As measured, Sr2GaTaO6 (I4/m) has a = 5.575, c = 7.895 Å (295 K, neutron powder diffraction). Sr2GaTaO6 (I4/m) was studied in PBEsol, where its lattice constant a equals 5.549 Å, its unit-cell parameter c equals 7.935 Å, its mass density equals 7.093 g/cm³, its ⟨d_NN⟩ equals 2.106 Å and its average bond length from Sr to its 12 closest atoms equals 2.789 Å.

Within PBEsol, monoclinic HfTi3O8 (No. 10) is found to have a lattice constant a of 4.639 Å, a b-axis lattice constant of 3.019 Å and a unit-cell parameter c of 9.287 Å.

Within PBEsol, a Sb-on-Ge substitution (Sb_Ge) in tetragonal Si2CGe (No. 115) (1 in 8) is found to have a lattice constant a of 3.463 Å, a unit-cell parameter c of 5.074 Å, an average bond length at the dopant site (4 nearest neighbors) of 2.479 Å and a change in average atomic volume of 1.958 %.

In the lab, BaZrO3 (Pm-3m) shows a = 4.193 Å (cubic perovskite) and a density of 6.26 g/cm³ (cubic, theoretical density). Within PBEsol, cubic barium zirconate is found to have a lattice constant a of 4.180 Å, a mass density of 6.290 g/cm³, a ⟨d_NN⟩ of 2.263 Å and an average bond length from Zr to its 6 closest atoms of 2.090 Å.

Within PBEsol, a N-on-O substitution (N_O) (site 3 of 5) in monoclinic titanium dioxide (No. 5) (1 in 16) is found to have a lattice constant a of 8.646 Å, a b-axis lattice constant of 13.72 Å, a unit-cell parameter c of 5.544 Å, an average bond length at the dopant site (2 nearest neighbors) of 1.888 Å and a change in average atomic volume of 1.608 %.

Experimentally, LiGaO2 (Pna21) has a = 5.402, b = 6.372, c = 5.007 Å (orthorhombic wurtzite-like, 300 K, Pna21 setting, on the paper's own axes) and a density of 4.175 g/cm³ (orthorhombic). orthorhombic lithium gallate (No. 33) was studied in PBEsol, where its lattice constant a equals 5.399 Å, its b-axis lattice constant equals 6.361 Å, its unit-cell parameter c equals 5.011 Å, its mass density equals 4.194 g/cm³, its ⟨d_NN⟩ equals 1.879 Å and its shortest interatomic contact equals 1.852 Å.

Within r²SCAN+D3(BJ), hexagonal NbWSe2Te2 (No. 187) is found to have a lattice constant a of 3.450 Å and a unit-cell parameter c of 13.75 Å.

In the lab, LiNbO3 (R-3) shows a = 5.212, c = 14.356 Å (powder, Powder X-ray Rietveld refinement). ilmenite-type lithium niobate (No. 148) was studied in PBE, where its lattice constant a equals 5.244 Å and its unit-cell parameter c equals 14.44 Å.

Within PBEsol, tetragonal GaAlSb2 (No. 115) is found to have a lattice constant a of 4.336 Å and a unit-cell parameter c of 6.130 Å.

A N-on-S substitution (N_S) in trigonal In4TeSe2S (No. 156) (1 in 4) was studied in PBE+D3(BJ), where its lattice constant a equals 4.042 Å, its unit-cell parameter c equals 16.29 Å, its average bond length at the dopant site (3 nearest neighbors) equals 2.165 Å and its change in average atomic volume equals -3.046 %.

As measured, PbSe (Fm-3m) has a = 6.117 Å (NaCl type, 300 K) and a density of 8.1 g/cm³ (clausthalite, 288 K). rocksalt lead selenide was studied in PBEsol, where its lattice constant a equals 6.102 Å, its mass density equals 8.368 g/cm³, its ⟨d_NN⟩ equals 3.051 Å and its shortest interatomic contact equals 3.051 Å.

Within PBEsol, Ni3Fe (I4/mmm) is found to have a lattice constant a of 3.484 Å, a unit-cell parameter c of 6.977 Å, a mass density of 9.094 g/cm³, a ⟨d_NN⟩ of 2.464 Å and a shortest interatomic contact of 2.464 Å.

As measured, ThCu2Ge2 (I4/mmm) has a = 4.152, c = 10.14 Å (ThCr2Si2 type). ThCu2Ge2 (I4/mmm) was studied in PBEsol, where its lattice constant a equals 4.144 Å, its unit-cell parameter c equals 9.972 Å, its mass density equals 9.781 g/cm³, its ⟨d_NN⟩ equals 2.573 Å and its shortest interatomic contact equals 2.420 Å.

monoclinic Cu2InAlO4 (No. 12) was studied in PBEsol, where its lattice constant a equals 11.50 Å, its b-axis lattice constant equals 3.048 Å, its unit-cell parameter c equals 5.410 Å, its mass density equals 5.889 g/cm³, its ⟨d_NN⟩ equals 1.884 Å and its ∠(a, c) of the conventional cell equals 98.26 degrees.

As measured, ZnSe (F-43m) has a density of 5.266 g/cm³. tetragonal zinc selenide (No. 119) was studied in r²SCAN, where its lattice constant a equals 4.007 Å, its unit-cell parameter c equals 5.661 Å, its mass density equals 5.274 g/cm³, its ⟨d_NN⟩ equals 2.453 Å and its average bond length from Se to its 4 closest atoms equals 2.453 Å.

Within PBEsol, a Bi-on-Si substitution (Bi_Si) (site 1 of 2) in monoclinic GeSi2N4 (No. 11) (1 in 8) is found to have a lattice constant a of 7.844 Å, a b-axis lattice constant of 3.043 Å, a unit-cell parameter c of 7.791 Å, an average bond length at the dopant site (4 nearest neighbors) of 2.111 Å and a change in average atomic volume of 5.635 %.